First-principles data

With GGA-PBEsol, we obtain for the neutral Ge vacancy (VGe) (site 2 of 2) in trigonal germanium nitride (space group P31c) (28-atom host supercell) a total spin moment m_s of the cell of 4 μB and a max. atomic spin moment m_s of 0.609 μB. Calculations on Au substituting for Zn in ZnO (space group F-43m) (1 in 16) with PET-OMat-S+D3(BJ) (machine-learned potential) yield a ΔE_sub of 4.5 eV. Calculations on a Se-for-P substitution (Se_P) in monoclinic VTiP2Te6 (space group C2) (with 16.7% selenium) with rVV10 yield an electronic DOS in a window of about ±0.4 eV centered on the Fermi energy of 0.598 states/eV per atom, a DOS spin polarization near E_F of 23.38 %, a total spin moment m_s of the cell of 5.457 μB and a max. atomic spin moment m_s of 1.867 μB. Calculations on K2ReI3Cl3 (space group Fmm2) with GGA-PBE (remark: doubtful) yield a m_h* (harmonic average over directions) of 2.135 m_0 and a max. atomic spin moment m_s of 2.193 μB. With GGA-PBE, we obtain for orthorhombic MnV3 (space group Cmmm) an electronic DOS in a window of about ±0.2 eV centered on the Fermi energy of 0.981 states/eV per atom and a mean carrier speed at the Fermi energy of 3.675 10⁵ m/s. With LDA, we obtain for the neutral Au vacancy (VAu) in cubic AuLi3 (space group Fm-3m) (Au-rich case, periodic cell with 32 atoms) (remark: doubtful: it includes the strain energy of another functional's geometry) a formation energy of 1.8 eV. Calculations on trigonal NiPtFe (space group P3m1) with SevenNet-l3i5 (machine-learned potential) yield a min. optical phonon freq. at Γ (imag. as negative) of 47.34 cm-1. Calculations on a Ga-for-C substitution (GaC) (site 1 of 3) in monoclinic C3GeSi6 (space group Cm) (1 in every 9 substituted) with GGA-PBEsol yield an electronic DOS in a window of about ±0.4 eV centered on the Fermi energy of 0.158 states/eV per atom. Calculations on thortveitite-type manganese pyrophosphate with PBE+U yield a mean atomic volume of 12 Å3/atom. As measured, Mn2P2O7 (C2/m) has a volume of 11.45 Å³/atom (diffraction). Calculations on a (110)-oriented orthorhombic Sn2S3Te surface (space group Imm2) (16.3-Å-thick slab) with GGA-PBE yield a mean NN distance of 2.631 Å, a distance between the top and bottom atomic planes of the slab of 14.76 Å and a shortest interatomic distance of 2.491 Å. With GGA-PBE, we obtain for a film with its surfaces parallel to the (001) planes of nickel hydride (thickness: approx. 9 Å) (remark: doubtful) an electronic DOS in a window of about ±0.2 eV centered on the Fermi energy of 0.540 states/eV per atom. Calculations on a C-for-N substitution (CN) (site 1 of 3) in orthorhombic Ti7HfN4 (space group Amm2) (1 in every 8 substituted) with GGA-PBEsol yield a ΔE_sub of 2.1 eV.